* Rb2WNF5 in I4mm: HSE06 calculated electronic band gap 4.73 eV
* LiNi3O4 in C2/m: r2SCAN+U density 5.81 g/cm3, formation energy with respect to competing phases 7 meV per atom
* Ba5Pb3O in I4/mcm: GGA-PBE calculated electronic band gap 0.00 eV
* Rb2Sr2Co2O7 in P-31m: r2SCAN+U E_form -1.82 eV/atom
* Ba3TaAs5 in P63/m: r²SCAN mean atomic volume 28.1 A^3/atom
* NaRhAs in P4/nmm: r²SCAN density 5.87 g/cm3, formation energy with respect to competing phases -11 meV per atom, E_coh 3.72 eV/atom, DOS at E_F 0.67 per eV per atom
* LiEuCl3 in Pnma: r2SCAN+U, with Eu²⁺ and U = 5 eV bottom of the unoccupied 4f states (r2SCAN+U) 11.7 eV, position of the highest occupied 4f level (r2SCAN+U) 1.2 eV
* ReNi2Ir in I-4m2: GGA-PBE mean atomic volume 12.7 A^3/atom
* Ni2Al in P-3m1: the RPA on formation and cohesion (on PBEsol's orbitals) RPA-calculated E_form -0.42 eV/atom
* SrLuCuSe3 in Cmcm: r2SCAN+rVV10 net magnetization 0.00 μB per atom
* BiFe(BO3)2 in R-3: r2SCAN+U net magnetization 0.00 μB per atom
* α-quartz-type FePO4 in P3121: r²SCAN largest atom-resolved magnetic moment 3.76 Bohr magnetons, saturation magnetisation μ_0M_s 0.00 T, energy of the lowest non-ferromagnetic order relative to the ferromagnetic state -24 meV per magnetic atom [observed: FePO4 (Pnma): ordered moment 4.15 μB (for Fe, at 2 K, by neutron diffraction, on a powder)]
* AuGaSe2 in Ibam, orbitals: Au Ga Se: r2SCAN+rVV10 layer exfoliation energy 22.6 meV Å⁻², relative Au-s weight at the valence band edge of the isolated layer 19 %, Au d-projected weight of the highest occupied states in a free-standing layer 52 %, relative Ga-s weight at the valence band edge of the isolated layer 0.0 %, relative Ga-p weight at the valence band edge of the isolated layer 0.0 %, relative Se-s weight at the valence band edge of the isolated layer 0.0 %
* yttrium hydroxide in P21: r2SCAN+rVV10, harmonic lowest Γ-point optical phonon frequency (r2SCAN, negative if imaginary) 123 cm⁻¹, r2SCAN wavenumber of the highest optical mode at Γ excluding the non-analytical term 3771 cm⁻¹, ω_min at cell-doubling q-points (r2SCAN, negative if imaginary) 53 cm⁻¹, maximum phonon frequency (r2SCAN) 3785 cm⁻¹, mode-averaged phonon frequency ω_avg from the r2SCAN meta-GGA 904 cm⁻¹, ratio of upper to lower edge energy of the lowest-energy phonon gap with the r2SCAN meta-GGA (taken as 1 if gapless) 1.03
* Ba2ZrGeO6 in Fm-3m: r²SCAN density 6.71 g/cm3, formation energy with respect to competing phases 32 meV per atom, E_coh 6.09 eV/atom
* La3FeO in Pm-3m: r²SCAN net magnetization 0.00 μB per atom